DFT results

[HSE06] tetragonal AgBe2InTe4 (I-4): calculated Eg^dir = 1.66 eV
[r2SCAN+rVV10] orthorhombic Al5BiP4 (Cmc21): magnetic moment per atom = 0.0 μB/atom
[r2SCAN+rVV10] cristobalite-type BPO4(100) surface: ionization potential (IP) = 9.2 eV
[r2SCAN] MgCdSi (Pnma): magnetic moment per atom = 0.0 μB/atom
[r2SCAN+U+rVV10] triclinic Cr2GeO5 (P-1): formation energy = -2.2 eV atom⁻¹
[r2SCAN] MnFeIr (Imm2): maximum local magnetic moment = 3.64 μ_B, magnetic polarization J = 0.10 T, unsigned degree of spin polarisation at EF = 4 %, energy of the lowest non-ferromagnetic order relative to the ferromagnetic state = -273 meV per magnetic atom
[r2SCANh] chalcopyrite AgGaS2 (I-42d): calculated E_gap = 2.3 eV [measured: band gap = 2.7 eV (300 K, thermal gap)]
[r2SCAN] tetragonal Sc2FeCo (I4/mmm) (remark: the magnetic order is undecided): magnetic moment per atom = 0.4 μB/atom
[r2SCAN] rhombohedral MgV2TcO6 (R3): volume per atom = 10 Å^3/atom
[r2SCAN] monoclinic Mn13Pd7Zn (C2): G = 58 GPa, E-modulus = 150 GPa
[r2SCAN] monoclinic AlPON2 (C2/c): magnetic moment per atom = 0.0 μB/atom
[r2SCAN+rVV10] SnS2 (P42/nmc): mass per unit volume = 3.92 g/cc, formation energy ΔEcp relative to the most competing phases = 107 meV/atom, crystal binding energy relative to isolated atoms = 3.62 eV atom⁻¹ [measured: SnS2 (P-3m1): cohesive energy = 3.49 eV per atom (heats of formation); SnS2 (hexagonal, P-3m1): density = 4.5 g/cm³]
[diffusion Monte Carlo on cohesion (with LDA's fixed nodes, against r2SCAN)] tetragonal MgSb2O6 (P42/mnm): cohesive energy correction ΔE_coh from diffusion quantum Monte Carlo = 0.11 eV atom⁻¹
[PBEsol] tetragonal Fe6BeGa (I41/amd): volume per atom = 11 Å^3/atom
[PBEsol+DMFT at 600 K with a fixed double counting, paramagnetic] trigonal LiV4TlC42S8 (P3), double counting: fixed, bands: pbesol, kelvin: 600: Eg (DMFT, paramagnetic) = 0.0 eV, m*/m_band (DMFT) = 1.54, DMFT Sommerfeld coefficient Cel/T per formula unit = 42.0 mJ/(mol K²), largest dynamically screened local magnetic moment along a single axis in the paramagnetic phase (DMFT) = 0.49 μ_B, largest instantaneous local magnetic moment along one axis from DMFT = 1.84 μ_B
[r2SCAN+U] triclinic ZnFeF5 (P-1): magnetic moment per atom = 0.0 μB/atom
[r2SCAN+rVV10] trigonal HfInBiSe (P3m1): volume per atom = 26 Å^3/atom
[r2SCAN+rVV10] Sr2RuIO6 (P-1): magnetic moment per atom = 0.0 μB/atom
[r2SCAN+rVV10] CaScTe2 (P63/mmc): formation energy = -1.5 eV atom⁻¹
[rev-vdW-DF2] rhombohedral HfTe (R-3m): volume per atom = 26 Å^3/atom
[r2SCAN] La4O5 (P2/m): volume per atom = 19 Å^3/atom
[r2SCAN+U] LaTi3O6 (P21/m): mass per unit volume = 5.19 g/cc, formation energy ΔEcp relative to the most competing phases = 25 meV/atom
[PBEsol] orthorhombic LaYCo2Ru2 (Imm2): magnetic moment per atom = 0.0 μB/atom
[r2SCAN+rVV10] orthorhombic Mn2GeTaSe6 (Pnma): volume per atom = 23 Å^3/atom
[PBEsol+DMFT at 600 K with a fixed double counting, paramagnetic] trigonal Co3Ni3C (P-31m): Eg (DMFT, paramagnetic) = 0.0 eV, m*/m_band (DMFT) = 2.26, DMFT Sommerfeld coefficient Cel/T per formula unit = 59.5 mJ/(mol K²), largest instantaneous local magnetic moment along one axis from DMFT = 1.66 μ_B, largest dynamically screened local magnetic moment along a single axis in the paramagnetic phase (DMFT) = 0.87 μ_B
[r2SCAN] monoclinic Zr3MoN5 (P21/m): formation energy = -1.5 eV atom⁻¹
[r2SCAN] orthorhombic Nb3CrMn2AlSi2 (Amm2): G = 89 GPa, E-modulus = 223 GPa
[r2SCAN] EuTa2S6 (I4/mmm) (remark: the magnetic order is undecided): maximum local magnetic moment = 6.65 μ_B, magnetic polarization J = 0.33 T, unsigned degree of spin polarisation at EF = 74 %, energy of the lowest non-ferromagnetic order relative to the ferromagnetic state = 0.0 meV per magnetic atom
[r2SCAN] YCuGa4 (Cmcm): mass per unit volume = 6.86 g/cc, formation energy ΔEcp relative to the most competing phases = 40 meV/atom, crystal binding energy relative to isolated atoms = 3.64 eV atom⁻¹, DOS at the Fermi level = 0.31 per eV per atom
[r2SCAN+U] LiV(PO4)F (P-1): calculated E_gap = 1.4 eV
[r2SCAN+rVV10] Cu2MgGeSe4 (Pmn21), (110) surface: surface energy per unit area = 0.4 J/m2
[r2SCAN] FeSi (C2/m): G = 108 GPa, E-modulus = 266 GPa [measured: FeSi (P213): shear modulus = 116.5 GPa (ultrasonic interferometry with synchrotron X-rays), Young's modulus = 312 GPa (polycrystal, 273 K, flexural resonance)]